Benchmark for flinkite (Mn3(AsO4)(OH)4)

Volume. Calculations give 10.44 Å³/atom with r²SCAN+U. Experiment gives 10.31 Å³/atom (293 K, diffraction).

Density. Calculations give 3.69 g/cm³ with r²SCAN+U. Experiment gives 3.87 g/cm³ (flinkite, given as specific gravity), 3.78 g/cm³ (flinkite) and 3.76 g/cm³ (flinkite, single crystal, calculated from X-ray cell).